DFT results

Compound & Space group & Method & Result & experimental value \\
\hline
Mg3 Sb2 & R$\bar{3}$c & r2SCAN+rVV10 & in-plane (ab) hole effective mass 1.5 m_0; hole effective mass along the c axis 0.14 m_0 & Mg3 Sb2 (P-3m1): hole mass = 0.9 m_e (single crystal, in the basal plane, 20 K, ARPES band curvature along Gamma-K), hole mass = 0.16 m_e (single crystal, along c, 20 K, ARPES band curvature along Gamma-A) \\
ordered La$_{2}$Se$_{2.5}$S$_{0.5}$ & Immm & r2SCAN+rVV10 & hole effective mass along the c axis 0.82 m_0; effective hole mass parallel to b 0.93 m_0; effective mass of holes in the a direction 1.9 m_0 & - \\
ordered CaBr$_{0.5}$Cl$_{1.5}$ & C2/m & r2SCAN+rVV10 & hole band mass in a direction inclined at 5° to [001] 1.5 m_0; hole effective mass m$_{h}$* at 5° from the (100) normal 3.3 m_0; effective hole mass parallel to b 3.7 m_0 & - \\
Li1 Rb1 S3 Zr1 & P2$_{1}$/m & DFT (r2SCAN) & hole effective mass along [101] 0.57 m_0; effective hole mass parallel to b 1.5 m_0 & - \\
Ni1 O4 W1 & P2$_{1}$/c & r2SCAN+U & effective mass of holes at 6° to the ab-plane normal 1.1 m_0; effective hole mass parallel to b 2.8 m_0; hole effective mass at 6° from the a axis 3.5 m_0 & - \\
C$_{7}$H$_{6}$CuIN$_{4}$ & P$\bar{1}$ & r2SCAN+rVV10 & hole effective mass at 15° from the a axis 2.7 m_0; effective mass of holes at an angle of 16° to [11$\bar{1}$] 5.6 m_0; effective mass of holes at an angle of 13° to [111] 16 m_0 & - \\
Gd2Zn2SbAsO2 & P4mm & DFT (r2SCAN) & in-plane (ab) hole effective mass 0.24 m_0; hole effective mass along the c axis 2.0 m_0 & - \\
F3 H6 In1 N2 & C2/m & r2SCAN+rVV10 & hole effective mass m$_{h}$* at 12° from the (100) normal 1.1 m_0; hole band mass in a direction inclined at 12° to [001] 2.1 m_0; effective hole mass parallel to b 12 m_0 & - \\